crystal	space group	method	remark	result	measured
monoclinic MgWO4	-	DFT (PBEsol)	-	volume 10.9 Å³/atom	volume = 10.98 Å³/atom (diffraction)
Eu3S4	No. 220	r2SCANh	-	net moment 2.71 μB/atom	-
GdFe3(BO3)4	No. 155	rev-vdW-DF2	in its own antiferromagnetic order	net moment 0.00 μB/atom	-
Ca2InNbO6	P21/c	r2SCAN+D3	-	energy of formation -2.95 eV/atom	-
KI	Fm-3m	rVV10	-	isotropic shear modulus 6.83 GPa; isotropic Young's modulus 17.7 GPa; isotropic Poisson's ratio 0.295; elastic constant C11 36.4 GPa; elastic constant C12 3.4 GPa; elastic constant C13 3.4 GPa	shear modulus = 5.91 GPa (rock salt, single crystal, 300 K, Hill average of single-crystal constants, ultrasonic pulse), Young's modulus = 15.34 GPa (NaCl structure, polycrystal, 298 K, Voigt-Reuss-Hill average of single-crystal constants, from single-crystal elastic constants), Poisson's ratio = 0.289 (rock salt, single crystal, 295 K, Hill average of single-crystal constants, ultrasonic pulse), C11 = 26.7 GPa (adiabatic), C12 = 4.5 GPa (cubic, single crystal, 300 K)
Bi2I4O13	No. 19	rVV10	-	calculated least direct gap 2.74 eV	-
beta-Ba2TiO4	-	DFT (r2SCAN)	-	lattice constant c 11.878 Å; cell angle β 117.47 degrees	-
skutterudite RhSb3	-	hybrid DFT (HSE06)	-	isotropic shear modulus 63.6 GPa; isotropic Young's modulus 158 GPa; isotropic Poisson's ratio 0.242; elastic constant C11 204 GPa; elastic constant C12 51.1 GPa; elastic constant C13 51.1 GPa	-
SrHI3O9	P21/c	AM05	-	lattice constant a 7.073 Å; lattice constant b 16.315 Å; lattice constant c 7.400 Å; cell angle β 92.70 degrees	-
stibnite Sb2S3	-	r2SCAN+rVV10	-	static permittivity 65.3	static permittivity = 180 (stibnite, along c, 298 K, eps33, at 1 kHz)
orthorhombic perovskite SrZrO3	No. 62	hybrid DFT (HSE06)	-	lattice constant c 5.780 Å	a = 5.811, b = 8.196, c = 5.791 Å (diffraction, on the paper's own axes)
CaGeO3 perovskite	No. 62	r2SCAN0	-	bulk modulus 222 GPa	bulk modulus = 194 GPa (GdFeO3-type perovskite, isothermal, from high-pressure compression)